DFT results

Task: estimate the optB88-vdW result for the (11-20) surface of HfNiSi4 (space group R-3m) (3.7 Å film).
Answer: computed bandgap 0.00 eV

Task: estimate the vdW-DF-C09 result for a freestanding sheet of monoclinic PtNiO4 (space group C2/m) (1 layer).
Answer: computed bandgap 0.60 eV

Q: What does HSE give for the (010) surface of LiCoF4 (space group P21/c) (7.2 Å film) (remark: not the ground state)?
A: The computed bandgap is 3.70 eV.

Q: What does HSE06@PBE give for the (11-20) surface of CdHgS2 (space group P3m1) (6.3 Å film)?
A: The computed bandgap is 2.47 eV.

Q: What does GGA-PBEsol give for rhombohedral PbSnSTe (space group R3m) (remark: doubtful: the gap is so narrow that the bands may be crossed or inverted)?
A: The computed bandgap is 0.11 eV.

Task: estimate the LDA+U result for tetragonal BaPbTi2O6 (space group P4/mmm).
Answer: computed bandgap 2.16 eV

Q: What does rev-vdW-DF2 give for the (11-20) face of WC-type NbN (5.9 Å film)?
A: The computed bandgap is 0.00 eV.
As measured, bulk NbN (phase not stated) has a band gap of 0 eV (a metal, no gap).

Task: estimate the rev-vdW-DF2 result for a freestanding sheet of monoclinic SnPtSSe3 (space group C2/m) (1 layer).
Answer: computed bandgap 0.72 eV

Task: estimate the HSE06@PBE result for the (010) face of monoclinic Li2ZrO3 (9.1 Å film).
Answer: computed bandgap 4.94 eV
Experiment gives bulk Li2ZrO3 (C2/c) a smallest direct gap of 5.5 eV (powder, UV-vis diffuse reflectance).

Q: What does revPBE give for hexagonal K5AuAs2 (space group P6_3/mmc)?
A: The computed bandgap is 0.34 eV.

Task: estimate the DFT-LDA result for the (11-20) surface of KScO2 (space group R-3m) (6.4 Å film).
Answer: computed bandgap 2.91 eV

Task: estimate the HSE06@PBE result for the (10-10) surface of Na2LiGa3S3Se3 (space group P31m) (11.1 Å film) (remark: doubtful: the cells may differ in a second way, such as a distortion that only some of them made, so their differences needn't come from the stated change).
Answer: computed bandgap 3.06 eV

Q: What does RPBE give for the (010) face of orthorhombic Sr2Si (space group Pnma) (10.2 Å film)?
A: The computed bandgap is 0.50 eV.

Q: What does DFT-LDA give for the (100) surface of SnGe (space group Pmna) (4.3 Å film, hydrogen-capped)?
A: The computed bandgap is 1.38 eV.

Task: estimate the LAK result for the (001) face of monoclinic Al4GeO8 (space group C2/m) (7.6 Å film).
Answer: computed bandgap 2.71 eV

Q: What does RPBE give for orthorhombic ordered Hf0.25Ti0.75O2 (space group Immm)?
A: The computed bandgap is 1.90 eV.